{"compound": "CuPtF6", "space_group": "P-1", "method": "hybrid DFT (HSE06)", "calculated band gap [eV]": 3.49}
{"compound": "orthorhombic intermetallic Ba3Sr5Mg", "space_group": "Imm2, orthorhombic", "system": "(010) biaxial strain, ε = +1.5%", "method": "DFT (r2SCAN)", "lattice parameter along the a axis [angstrom]": 5.134, "lattice constant b [angstrom]": 13.60, "c lattice constant [angstrom]": 14.07, "volumetric mass density [g/cm3]": 2.955, "average nearest-neighbor distance [angstrom]": 4.029, "shortest Mg–neighbor distance in the first coordination shell [angstrom]": 3.945}
{"compound": "tetragonal YNi2B2C", "space_group": "I4/mmm, tetragonal", "system": "strained +4.5% in shear between [001] and [100]", "method": "DFT (r2SCAN)", "density of states within about 0.2 eV of the Fermi energy [states/eV per atom]": 0.481, "strain-induced change in total energy [meV atom⁻¹]": 4.508, "shear stress τ [GPa]": 3.018}
{"compound": "tetragonal lead calcium tin oxide (PbCaSn2O6)", "space_group": "P4/mmm, tetragonal", "method": "DFT-PBEsol", "formation energy per atom [eV per atom]": -1.82}
{"compound": "MoO2", "space_group": "Pbcn", "method": "DFT (r2SCAN)", "volumetric mass density [g/cm3]": 6.542, "average nearest-neighbor distance [angstrom]": 1.989, "lattice parameter along the a axis [angstrom]": 4.830, "lattice constant b [angstrom]": 5.674, "c lattice constant [angstrom]": 4.740, "shortest interatomic distance involving Mo [angstrom]": 1.989, "expt.": "MoO2 (P21/c): density = 6470 kg/m³ (298 K)"}
{"compound": "rhombohedral Sr2NCl", "space_group": "R-3m, rhombohedral", "method": "PET-OMat-S (machine-learned potential)", "average volume per atom [Å3/atom]": 23.6, "expt.": "volume = 22.81 Å³/atom (diffraction)"}
{"compound": "CdZrN2", "space_group": "I41/amd", "system": "+1.5% uniaxial strain along [001]", "method": "DFT-PBEsol", "calculated band gap [eV]": 0.51}
{"compound": "hexagonal intermetallic PdCu5", "space_group": "P-62m, hexagonal", "method": "PET-MAD-S 1.6 (machine-learned potential)", "elastic tensor component C44 [GPa]": 45.28, "νH": 0.328, "longitudinal sound speed in the polycrystalline material [km/s]": 4.572, "polycrystalline shear wave velocity [km/s]": 2.313, "Debye temperature ΘD from the average sound velocity [K]": 336.0}
{"compound": "eta′-Cu6Sn5", "method": "DFT (r2SCAN)", "average volume per atom [Å3/atom]": 17.6, "expt.": "volume = 17.78 Å³/atom (diffraction)"}
{"compound": "orthorhombic barium copper selenide (BaCu4Se3)", "space_group": "Cmcm, orthorhombic", "system": "(100) biaxial strain, ε = +3%", "method": "BEEF-vdW", "density of states within about 0.4 eV of the Fermi energy [states/eV per atom]": 0.087}
{"compound": "tetragonal Cs2NbBr2I4", "space_group": "I4/mmm, tetragonal", "method": "rVV10", "remark": "doubtful: it includes the strain energy of another functional's geometry", "formation energy per atom [eV per atom]": -1.42}
{"compound": "tetragonal silver zinc tantalum oxide (AgZnTaO4)", "space_group": "I-4, tetragonal", "method": "MS-B86bl", "average volume per atom [Å3/atom]": 17.3}
{"compound": "hexagonal cadmium zinc gallium nitride (Cd4ZnGaN2)", "space_group": "P-6m2, hexagonal", "system": "lattice parameters set to Co4ZnGaN2 values", "method": "r²SCAN+rVV10", "density of states within about 0.2 eV of the Fermi energy [states/eV per atom]": 0.390}
{"compound": "tetragonal intermetallic Sc3Au4", "space_group": "I4/mmm, tetragonal", "method": "DFT (r2SCAN)", "average volume per atom [Å3/atom]": 19.4}
{"compound": "tetragonal CaP2O4", "space_group": "I4/mmm, tetragonal", "method": "TASK", "conduction-band effective mass [m₀]": 0.34}
{"compound": "monoclinic Al3AsS3", "space_group": "Cm, monoclinic", "method": "DFT (r2SCAN)", "remark": "doubtful", "reciprocal of the direction-averaged inverse hole effective mass [m₀]": 0.658}